DFT results

| Crystal | Space group | observed | Method | Remark | Bulk modulus B [GPa] |
|---|---|---|---|---|---|
| FeCoNi | I4mm | FeCoNi (alloy, Fm-3m): bulk modulus = 177 GPa (from single-crystal sound velocities) | SevenNet-0 (machine-learned potential) | doubtful: it relaxed to a cell whose proportions differ from the given one's by over 8% | 57 |
| Be2Ge2As3P | Pm | - | PET-OMat-S (machine-learned potential) | - | 67 |
| MgZnO₂ | P-4m2 | - | DFT-LDA | - | 145 |
| Ag₃Sb | Pm-3m | - | PET-OMat-S (machine-learned potential) | - | 77 |
| Cr3Si-type Nb₃Sb | - | - | GGA-PBEsol | - | 187 |
| rock-salt NaCl | Fm-3m | bulk modulus = 23.8 GPa (302 K, ultrasonic) | GGA-PBEsol | - | 26 |
| HfZr2MoB8 | Pmmm | - | GGA-PBEsol | - | 270 |
| CuAu-ordered InGaSb2 | P-4m2 | - | PET-MAD-S 1.6+D3(BJ) (machine-learned potential) | - | 46 |
| MgCuPI | Pmm2 | - | GGA-PBE | - | 37 |
| In₃Ga₂As₃Sb₂ | R3m | - | GGA-PBEsol | - | 53 |
| Cd₆Se₅S | P31m | - | PET-OMAD-S (machine-learned potential) | - | 53 |
| WMo₂Si₆ | C222 | - | SevenNet-0 (machine-learned potential) | - | 198 |
| CaSnO3 | R-3 | CaSnO3 (Pnma): bulk modulus = 166 GPa (powder, ultrasonic interferometry) | GGA-PBEsol | - | 121 |
| Ru₃Rh | Cmcm | - | PET-OMAD-S (machine-learned potential) | - | 317 |
| AlGa₃As₃Sb | Pmm2 | - | GGA-PBEsol | - | 65 |
| Tl3VSeS3 | R3m | - | MACE-MPA-0 (machine-learned potential) | - | 26 |
| CoPtSi₂ | P2₁ | - | MACE-MPA-0 (machine-learned potential) | - | 207 |
| Cd4ZnS2Se3 | Imm2 | - | PET-OMAD-S (machine-learned potential) | - | 56 |
| SnPbSi₂Ge₄ | Cm | - | GFN1-xTB (tight binding) | - | 66 |
| Sc₆AlInN₈ | Cm | - | PET-MAD-S 1.6 (machine-learned potential) | - | 201 |
| Cd2Zn3S3Te2 | R3m | - | Stillinger-Weber (force field) | - | 80 |
| fcc cobalt metal | - | bulk modulus = 182 GPa (300 K) | GGA-PBE | - | 204 |
| Si₃Ge₅ | P-43m | - | GFN1-xTB (tight binding) | - | 74 |
| TaMoN₂ | P-3m1 | - | GGA-PBE | - | 335 |
| zinc-blende cadmium(II) sulfide | F-43m | CdS (wurtzite, P63mc): bulk modulus = 62 GPa (298 K) | PET-OMAD-S (machine-learned potential) | - | 60 |
| CuInHfO₄ | Imma | - | MACE-MPA-0 (machine-learned potential) | doubtful: the cells may differ in a second way, such as a distortion that only some of them made, so their differences needn't come from the stated change | 127 |
| HfZr3N4 | Pm-3m | - | GGA-PBEsol | - | 276 |
| Sn₅Si₇ | Cm | - | SevenNet-l3i5 (machine-learned potential) | - | 56 |
| Ni2PtPd3Si3 | Amm2 | - | PET-OMat-S (machine-learned potential) | - | 173 |
| Sc₂AlGaO₆ | Cm | - | SevenNet-l3i5 (machine-learned potential) | - | 154 |
| Li2ZnCdP2 | P-4m2 | - | GGA-PBE | - | 58 |
| Ga4TeSe2S | P2/m | - | PET-OMat-S+D3(BJ) (machine-learned potential) | - | 30 |